r²SCANh predicts that Cu2CdGeSe3Te (Cm) has a calculated energy band gap of 0.68 eV.

mBEEF predicts that cubic Co2 Cu1 Nb1 (Fm$\bar{3}$m, no. 225) (under biaxial strain of +0.75% in the (001) plane) has a calculated energy band gap of 0.00 eV.

rVV10 predicts that Pb2CdO2Cl2 (C2/m) has a calculated energy band gap of 2.21 eV.

DFT (PBEsol) predicts that tetragonal Ca1 Cd1 Mg1 Zn2 (I$\bar{4}$m2, no. 119) has a calculated energy band gap of 0.00 eV.

vdW-DF2 predicts that HfZrSnS6 (R3) (cell parameters taken from HfTiSnS6) has a calculated energy band gap of 0.28 eV.

HISS gives orthorhombic Ge1 Pb1 Zr4 (Imma, no. 74) a calculated energy band gap of 0.00 eV.

HSE06 hybrid DFT predicts that cubic Al3 Ga1 N4 (P$\bar{4}$3m, no. 215) (under biaxial strain of +1.5% in the (001) plane) has a calculated energy band gap of 4.46 eV. When Al3 Ga1 N4 (alloy, P63mc) is measured, the band gap is 5.2 eV (film, doped, 295 K, photoluminescence).

M06-2X predicts that orthorhombic Hg1 S2 Zn1 (Pmn2$_{1}$, no. 31) has a calculated energy band gap of 3.93 eV.

r²SCAN0 gives trigonal Al1 B2 N3 (P3m1, no. 156) (at 1.5 GPa) a calculated energy band gap of 5.52 eV.

evGW0@r²SCAN predicts that orthorhombic Ga1 In4 P4 Sb1 (Imm2, no. 44) has a calculated energy band gap of 0.85 eV.

WC predicts that orthorhombic Ag1 Au1 (Pmma, no. 51) has a calculated energy band gap of 0.00 eV.

MVS gives trigonal B2 C8 Hg1 N8 (P$\bar{3}$m1, no. 164) (+3% (0001) biaxial strain, out-of-plane dimension fixed) a calculated energy band gap of 5.90 eV.

r²SCAN+SOC gives rhombohedral C1 N1 Nb1 Ta1 (R3m, no. 160) a calculated energy band gap of 0.00 eV.

r2SCAN meta-GGA gives vacancy-ordered double perovskite Cs$_{2}$PtI$_{6}$ a calculated energy band gap of 0.74 eV. Measurements on Cs2PtI6 (Fm-3m) find a band gap of 1.3 eV (powder, experimental gap).

r²SCAN+SOC gives orthorhombic Al4 Cu1 Pt1 Sc2 (Amm2, no. 38) a calculated energy band gap of 0.00 eV.

ωB97X predicts that tetragonal Pb1 Se2 (I4/mcm, no. 140) has a calculated energy band gap of 4.23 eV.

BEEF-vdW predicts that Hf2Si (I4/mcm) has a calculated energy band gap of 0.00 eV.

HSE06 hybrid DFT predicts that rhombohedral Ca1 La2 O6 Zr1 (R3, no. 146) (fixed SrLa$_{2}$ZrO$_{6}$ cell) has a calculated energy band gap of 5.86 eV.

HSE06 hybrid DFT gives SnSi3 (Cm) a calculated energy band gap of 0.83 eV.

HSE06 hybrid DFT gives monoclinic O2 Y1 (C2/m, no. 12) a calculated energy band gap of 5.88 eV.

HSE06 hybrid DFT predicts that rhombohedral La2 O6 Sr1 Ti1 (R$\bar{3}$, no. 148) has a calculated energy band gap of 4.81 eV.

rMGGAC predicts that hexagonal F1 La1 S1 (P6$_{3}$/mmc, no. 194) has a calculated energy band gap of 2.61 eV. Measurements on F1 La1 S1 (P4/nmm) find a band gap of 2.71 eV (powder, diffuse reflectance).

GLLB-SC predicts that monoclinic Al1 As3 Ga4 N2 (C2, no. 5) (at 16 GPa) has a calculated energy band gap of 1.60 eV.

evGW@r²SCAN gives trigonal Ga1 O6 Sc3 (P$\bar{3}$m1, no. 164) a calculated energy band gap of 4.82 eV.